Rb₃TaNb₂O₉ (rubidium tantalum niobium oxide) (Cm, No. 8) | PBEsol | heat of formation: -2.6 eV/atom
Mg2CdZnSe4 (P4/mmm) | RPBE (remark: doubtful: it includes the strain energy of another functional's geometry) | heat of formation: -0.7 eV/atom
Ge₂SiN₄ (Pm, No. 6) | PET-OMAD-S (machine-learned potential) | heat of formation: -0.5 eV/atom
Hg₂SnSe₂Te (Imm2, No. 44) | LAK (remark: doubtful: it includes the strain energy of another functional's geometry) | heat of formation: 0.0 eV/atom
CuScO₂ (copper scandium oxide) (R3m, No. 160) | SevenNet-0 (machine-learned potential) | heat of formation: -2.0 eV/atom
ordered Al₂Sn₀.₅Si₀.₅O₅ (Amm2, No. 38) | SevenNet-0+D3(BJ) (machine-learned potential) | heat of formation: -2.7 eV/atom
ordered Hf₀.₅Ti₀.₅O₂ (P4̄m2, No. 115) | BLYP | heat of formation: -3.3 eV/atom [experiment: HfTiO4 (orthorhombic alpha-PbO2 type, disordered, Pbcn): formation enthalpy -2034 kJ/mol (powder, 298 K, oxide-melt solution calorimetry with tabulated oxide enthalpies)]
HfSi5Ge5C (Cm) | LAK (remark: doubtful: it includes the strain energy of another functional's geometry) | heat of formation: 0.1 eV/atom
BaCaFeH6 (F-43m) | LDA | heat of formation: -0.6 eV/atom
Cu₂GaBS₄ (I4̄, No. 82) | PBE | heat of formation: -0.5 eV/atom
YGa₂AlN₄ (yttrium gallium aluminum nitride) (I4̄m2, No. 119) | PET-OMAD-S (machine-learned potential) | heat of formation: -0.7 eV/atom
intermetallic RhCuAl₂ (P4mm, No. 99) | PBE | heat of formation: -0.5 eV/atom
PtPdSi (platinum palladium silicide) (Amm2, No. 38) | LDA (remark: doubtful: it includes the strain energy of another functional's geometry) | heat of formation: -0.7 eV/atom
ordered W₀.₅Mo₀.₅Ge₀.₅Si₁.₅ (Amm2, No. 38) | PBEsol | heat of formation: -0.4 eV/atom
ordered Mg₀.₇₅Zn₀.₂₅O (R3̄m, No. 166) | PBEsol (remark: doubtful: it includes the strain energy of another functional's geometry) | heat of formation: -2.4 eV/atom
ordered Mg₀.₃₇₅Zn₀.₆₂₅Se₀.₂₅Te₀.₇₅ (R3m, No. 160) | LDA | heat of formation: -0.6 eV/atom
ZrVN2 (P-6m2) | SevenNet-0 (machine-learned potential) | heat of formation: -1.2 eV/atom
Pb₂LaNbO₆ (lead lanthanum niobium oxide) (P4/mmm, No. 123) | WC | heat of formation: -2.1 eV/atom
CdHg₄ZnSe₆ (cadmium mercury zinc selenide) (Cm, No. 8) | r2SCAN | heat of formation: -0.4 eV/atom
GeSb₂Se₂Te₂ (Imm2, No. 44) | PBEsol | heat of formation: -0.1 eV/atom
Ca₂AuGaO₄ (calcium gold gallium oxide) (P4/mmm, No. 123) | LDA (remark: doubtful: it includes the strain energy of another functional's geometry) | heat of formation: -2.0 eV/atom
Mo₃TiN₄ (molybdenum titanium nitride) (R3̄m, No. 166) | LAK (remark: doubtful: it includes the strain energy of another functional's geometry) | heat of formation: -0.5 eV/atom
InAuS (indium gold sulfide) (Pma2, No. 28) | optB88-vdW (remark: doubtful: it includes the strain energy of another functional's geometry) | heat of formation: -0.2 eV/atom
zinc-blende Sn₀.₅Ge₀.₅ | PBEsol | heat of formation: 0.0 eV/atom
Rb₂KVF₇ (rubidium potassium vanadium fluoride) (P4/mbm, No. 127) | PBE+U | heat of formation: -3.1 eV/atom
BiMoN₃ (bismuth molybdenum nitride) (P4mm, No. 99) | PET-OMat-S (machine-learned potential) | heat of formation: 0.1 eV/atom
Ba₃SrNb₂O₉ (barium strontium niobium oxide) (P3̄m1, No. 164) | BLYP (remark: doubtful: it includes the strain energy of another functional's geometry) | heat of formation: -3.1 eV/atom
NaGaBr₄ (sodium gallium bromide) (Cmcm, No. 63) | PBE+D3(BJ) | heat of formation: -1.3 eV/atom
CdCuPb2O4 (I4mm) | rVV10 | heat of formation: -0.9 eV/atom
TiHf₂C₂N (I4mm, No. 107) | MACE-MPA-0 (machine-learned potential) | heat of formation: -1.3 eV/atom
ordered Sn₀.₅Ge₀.₅BiSbTe₄ (P2, No. 3) | MACE-MPA-0 (machine-learned potential) | heat of formation: -0.1 eV/atom
ordered Sn₀.₅Ge₀.₅O₂ (P4̄2₁m, No. 113) | PBE | heat of formation: -1.6 eV/atom